DFT results

## InGaSb2 (indium gallium antimonide) (P3m1, trigonal)
GGA-PBE results
volume: 33.7 Å³ per atom

## macedonite (TiPbO3), +2% (001) biaxial strain
PET-OMat-S (machine-learned potential) results
remark: doubtful: it relaxed to a cell whose proportions differ from the given one's by over 8%
volume: 13.9 Å³ per atom
experiment: unstrained TiPbO3 (P4mm): volume 12.66 Å³/atom (90 K, diffraction)

## CdMg3S4 (cadmium magnesium sulfide) (Amm2, orthorhombic)
SevenNet-0 (machine-learned potential) results
volume: 24.9 Å³ per atom

## Sn3HfF10 (Pmmm), at 12 GPa
GGA-PBE results
volume: 12.4 Å³ per atom

## ZrAuPb2 intermetallic (P4/nmm, tetragonal)
EAM (force field) results
remark: doubtful: it relaxed to a cell whose proportions differ from the given one's by over 8%
volume: 26.6 Å³ per atom

## MgF2 (Imma), started as Imma
revPBE+D3(BJ) results
volume: 19.6 Å³ per atom
experiment: MgF2 (P42/mnm): volume 10.73 Å³/atom (diffraction)

## CrGe2S3 (Immm, orthorhombic), +1.2% axial strain in the [001] direction
GGA-PBEsol results
volume: 17.8 Å³ per atom

## GeHf2N4 (P21/m, monoclinic)
PET-MAD-S 1.6 (machine-learned potential) results
volume: 14.7 Å³ per atom

## TaCu3As2I2 (Imm2, orthorhombic)
PET-OMat-S (machine-learned potential) results
volume: 25.9 Å³ per atom

## CuAu-ordered Ga2AsSb (P-4m2), -2.4% biaxial strain in the (001) plane
r2SCAN+SOC results
volume: 25.0 Å³ per atom

## Ba2CuCo2O5 (barium copper cobalt oxide) (Immm, orthorhombic)
PBE+U results
volume: 14.2 Å³ per atom

## cuprite Cu2O
PBEsol+D3 results
volume: 12.4 Å³ per atom
experiment: volume 12.97 Å³/atom (diffraction)

## NbWCaKO6 (F-43m, cubic), external pressure of 10 GPa
r²SCAN results
volume: 12.0 Å³ per atom

## SrGe6N8 (Imm2, orthorhombic)
PET-MAD-S 1.6 (machine-learned potential) results
volume: 13.6 Å³ per atom

## ZrSi3C4 (P3m1, trigonal)
GFN1-xTB (tight binding) results
volume: 12.8 Å³ per atom

## Li8SnO6 (lithium tin oxide) (R-3, rhombohedral)
rigid-ion Morse (force field) results
volume: 8.9 Å³ per atom
experiment: volume 8.77 Å³/atom (diffraction)